Simulation summary

ZnSe (1 1 0) surface, 8.1 Å film by HSE06@PBE → conduction band minimum below the vacuum level 3.67 eV [observed: electron affinity 4.12 eV ((110) face, photoemission ionisation energy minus band gap)]